Calculated properties

Calculations on Fe3Co3Si2 in P-4m2 (transition: Curie) with PBE force theorem, mean field yield a mean-field Curie temperature from the magnetic force theorem of 1468 K.

In experiments on HfO2 (P21/c), the volume is 11.53 Å³/atom (diffraction). Calculations on orthorhombic HfO2 in #18 with r2SCAN yield a volume per atom of 10.9 Å3/atom.

Experimentally, LiF (Fm-3m) has a density of 2.64 g/cm³ (NaCl type) and a cohesive energy of 4.42 eV per atom (six-coordinate structure). With PBE, we obtain for B1 LiF a density ρ of 2.56 g/cm3 and a cohesive energy Ec of 4.33 eV per atom.

Experiment gives AgAlO2 (Pna21) a band gap of 2.95 eV (powder). With PBE, we obtain for orthorhombic AgAlO2 in #33 a calculated electronic band gap of 0.81 eV.

In the lab, PbSe (Fm-3m) shows a formation enthalpy of -0.5332 eV/atom (298 K). Calculations on orthorhombic PbSe in #63 with PBE yield an enthalpy of formation of -0.52 eV per atom.

Calculations on rhombohedral GaAlO3 in #148 with r2SCAN yield a volumetric elastic modulus of 245 GPa, a rigidity modulus of 127 GPa and a Young's modulus of 325 GPa.

With spin-polarised G0W0@r2SCAN (with PBEsol+U's spin-orbit coupling added), we obtain for orthorhombic BaMn2O3 in #71 (start: r²SCAN) a r2SCAN+G0W0 band gap with SOC of 2.33 eV, a splitting between majority- and minority-spin CBMs in r²SCAN-based G0W0 with spin-orbit interaction of 0.00 eV and an onset of unoccupied d states measured from the conduction band bottom (G0W0+SOC, r2SCAN starting point) of 1.00 eV.

In the lab, SrV2O6 (Pnma) shows a volume of 12.49 Å³/atom (diffraction). With r2SCAN+rVV10, we obtain for monoclinic SrV2O6 in #12 a volume per atom of 11.8 Å3/atom.

When CdS (P63mc) is measured, the band gap is 2.53 eV (298 K). Calculations on rocksalt CdS in #225 with HSE06 yield a calculated direct band gap of 2.77 eV.

With r2SCAN, we obtain for rhombohedral Y3Mg2N4Cl in #166 a calculated electronic band gap of 1.37 eV.

With r2SCAN, we obtain for orthorhombic Be(BF4)F in #19 a calculated electronic band gap of 9.18 eV.

With PBE, we obtain for cubic BaIr4P12 in #204 a volume per atom of 16.1 Å3/atom.

Calculations on Mn2GeO6 in Cmmm with r2SCAN+U yield an enthalpy of formation of -1.86 eV per atom.

Calculations on trigonal Rb2RhF6 in #164 with r2SCAN yield a density ρ of 4.45 g/cm3, a decomposition energy (negative if stable) of -104 meV per atom and a cohesive energy Ec of 3.82 eV per atom.

Calculations on cubic RbLiHfF6 in #216 with r2SCAN+rVV10 yield a volume per atom of 15.1 Å3/atom.

In the lab, AgI (phase not stated) shows a density of 5.67 g/cm³ (298 K) and a cohesive energy of 2.3 eV per atom. With r2SCAN+rVV10, we obtain for hexagonal AgI in #186 a density ρ of 6.13 g/cm3, a decomposition energy (negative if stable) of -96 meV per atom and a cohesive energy Ec of 2.58 eV per atom.